Calculated properties

PBEsol run on Zn2HfSnO6 [R3] finished: formation energy per atom = -2.2 eV/atom
SevenNet-l3i5 (machine-learned potential) run on Ta5VN6 [P-62m] finished: bulk modulus B0 = 317 GPa
LAK run on WZ GaAs finished: volume = 24 Å³ per atom [lab value: GaAs (F-43m): volume 22.59 Å³/atom (diffraction)]
PBE run on FeAl2O4 spinel, +2% uniaxial deformation along [110], cell otherwise fixed (remark: doubtful: the average over energy may be far from the value at the Fermi level itself, and can even change the other way) finished: average DOS within approximately ±0.4 eV of the Fermi level = 0.395 states/eV per atom
PBE+D3(BJ) run on Rb3Na2Br5 [I4/mmm], at 6 GPa finished: effective mass of electrons = 0.33 m_0
EAM (force field) run on Fe2Ni [P-3m1] finished: volume = 11 Å³ per atom
r2SCAN+rVV10 run on CuGeSe2 [P4mm] finished: average DOS within approximately ±0.2 eV of the Fermi level = 0.323 states/eV per atom, avg. Fermi velocity vF = 6.428 10⁵ m/s
PBE+D3(BJ) run on WMoO2S2 [P-6m2], (0001) biaxial strain, ε = +2% finished: average DOS within approximately ±0.2 eV of the Fermi level = 0.139 states/eV per atom, strain energy Es = 13.46 meV/atom, average in-plane stress (tensile positive) = 7.574 GPa
r2SCAN run on Ag2ZnGeS4 [I-42m] finished: theoretical electronic band gap = 1.0 eV [lab value: band gap 2.5 eV (tetragonal)]
MACE-MPA-0 (machine-learned potential) run on HfZrTi2S8 [Cmm2], +2% biaxial strain in (001), no Poisson relaxation finished: strain energy Es = 8.759 meV/atom, average in-plane stress (tensile positive) = 3.126 GPa
PET-OMAD-S (machine-learned potential) run on gamma-TiCu [P4/nmm], at 12 GPa finished: volume = 13 Å³ per atom [lab value: TiCu (P4/nmm) at ambient pressure: volume 14.22 Å³/atom (diffraction)]
PBE run on SnGeBi4Te8, nanosheet, biaxially strained in plane by +3.6% finished: effective mass of electrons = 0.10 m_0